First-principles data

r²SCAN+rVV10 with HSE06 band edges run on hexagonal LiBaAs in P-6m2, Ba_i, under the most favorable growth conditions for the defect (remark: further charges may be stable) finished: defect formation energy at the valence band maximum (q = +1) = 1.85 eV, defect formation energy at the valence band maximum (q = 0) = 2.87 eV
r²SCAN with HSE06 band edges run on tetragonal SrZnF4 in I41/a, F_i, under the most favorable growth conditions for the defect (remark: further charges may be stable) finished: formation energy (EF = Eg/2) = -0.57 eV
DFT-r2SCAN run on Ag2Ga2SeS3 in C2 finished: polaron-renormalized hole effective mass = 0.76 m0
r²SCAN + spin-orbit coupling run on Fe(SO4)2 in C2/m finished: orbital moment of Fe with magnetisation in the [0.47 0 1] direction = 0.008 μB, orbital magnetic moment of iron with spins along the b axis = 0.019 μB
DFT-r2SCAN run on tetragonal CuMnFeO4 in P4122 finished: Curie temperature TC = 119 K, mean-field ordering temperature = 205 K, TCW = -154 K, magnon bandwidth W = 64 meV, spin-wave stiffness coefficient = 75 meV Å², exchange stiffness parameter = 0.82 pJ/m
r²SCAN with HSE06 band edges run on orthorhombic Ba3SrO4 in Cmmm, Ba_i, under the most favorable growth conditions for the defect (remark: further charges may be stable) finished: defect formation energy at the valence band maximum (q = +2) = -2.65 eV, defect formation energy at the valence band maximum (q = +1) = 0.73 eV, defect formation energy at the valence band maximum (q = 0) = 4.13 eV
DFT-r2SCAN run on monoclinic BaPd(SeO3)2 in C2/c finished: root-mean-square displacement of Ba along one axis at 0 K = 0.041 Å, root-mean-square displacement of Pd along one axis at 0 K = 0.039 Å, root-mean-square displacement of Se along one axis at 0 K = 0.043 Å, root-mean-square displacement of O along one axis at 0 K = 0.067 Å
r²SCAN + spin-orbit coupling run on maricite NaMnPO4 in Pnma finished: magnetocrystalline anisotropy constant = 0.014 MJ/m³, magnetocrystalline energy = 0.0070 meV per magnetic atom
r²SCAN + spin-orbit coupling run on CrAlGe in F222 finished: magnetocrystalline anisotropy constant = 0.014 MJ/m³, magnetocrystalline energy = 0.0038 meV per magnetic atom
r²SCAN + spin-orbit coupling run on triclinic MgMnV4O12 in P1 finished: orbital moment of Mn with magnetisation in the [1 0.09 −0.84] direction = -0.020 μB, orbital moment of Mn with magnetisation in the [1 −0.61 0.41] direction = -0.006 μB
DFT-r2SCAN run on orthorhombic BiFe2OsO8 in Cmmm, osmium-189 Mössbauer spectra finished: Os quadrupole interaction eQV_zz = -17.69 mm/s, EFG tensor eigenvalue Vzz for Os = -24.8 ×10²¹ V/m², asymmetry parameter η of the Os EFG tensor = 0.07
DFT-r2SCAN run on tetragonal La5Au2Zn in I4/mcm, gold-197 Mössbauer spectra finished: Au quadrupole splitting = 1.15 mm/s, EFG tensor eigenvalue Vzz for Au = 10.0 ×10²¹ V/m², asymmetry parameter η of the Au EFG tensor = 0.73
DFT-r2SCAN run on monoclinic Ag2HgHF6 in Pc finished: magnetisation μ0M = 0.080 T
DFT-r2SCAN run on orthorhombic Y3OsO7 in C2221, osmium-189 Mössbauer spectra finished: Os quadrupole interaction eQV_zz = 15.57 mm/s, EFG tensor eigenvalue Vzz for Os = 21.9 ×10²¹ V/m², asymmetry parameter η of the Os EFG tensor = 0.52
r²SCAN+rVV10 run on film of Au(111) on B-terminated ZrB2(0001) finished: work of adhesion (lesser of the work of separation and twice the metal surface energy) = 2.07 J m⁻²
r²SCAN0 run on B2 TiRu in Pm-3m finished: formation energy per atom = -1.09 eV atom⁻¹; vs measured: formation enthalpy = -154 kJ/mol (calorimetry)
DFT-r2SCAN run on orthorhombic Gd2YIrAu2In3 in Amm2, iridium-193 Mössbauer spectra finished: Ir quadrupole splitting = 2.23 mm/s, EFG tensor eigenvalue Vzz for Ir = 14.0 ×10²¹ V/m², asymmetry parameter η of the Ir EFG tensor = 0.47
r²SCAN+rVV10 run on rhombohedral Cs3Tm3NpS8 in R-3m finished: magnitude of the Np spin magnetic moment with spin-orbit coupling, excluding 4f moments = 2.77 μB
r²SCAN with HSE06 band edges run on YAG (yttrium aluminium garnet), Cr_Al, 16a site at x = 0, y = 0, z = 0, growth conditions giving the lowest defect formation energy finished: defect formation energy at the valence band maximum (q = 0) = 0.03 eV
DFT-r2SCAN run on orthorhombic Ba2Au2Sn3 in Cmcm, gold-197 Mössbauer spectra finished: Au quadrupole splitting = -1.35 mm/s, EFG tensor eigenvalue Vzz for Au = -11.1 ×10²¹ V/m², asymmetry parameter η of the Au EFG tensor = 0.95
r²SCAN+rVV10 run on P-4m2 CdZnTe2(001) [zincblende (100)] on F-43m InAs(100), fit 3 (remark: not checked against measurements) finished: barrier height for holes going from CdZnTe2 to InAs = 0.18 eV
r²SCAN+rVV10 run on rhombohedral K3NpSb3Se8 in R-3m finished: formation energy per atom = -0.96 eV atom⁻¹
DFT-r2SCAN run on orthorhombic SrCaAuGa in Amm2 finished: EFG tensor eigenvalue Vzz for Au = 33.2 ×10²¹ V/m², asymmetry parameter η of the Au EFG tensor = 0.44, absolute value of the nuclear quadrupole coupling constant of gold = 439 MHz, maximum gold nuclear quadrupole resonance (NQR) frequency = 226 MHz
r²SCAN + spin-orbit coupling run on trigonal PbMnVCl6 in P-31c finished: Mn orbital moment for magnetization along the c axis = 0.005 μB, μ_orb of Mn (spins ∥ [1 −1 0]) = 0.005 μB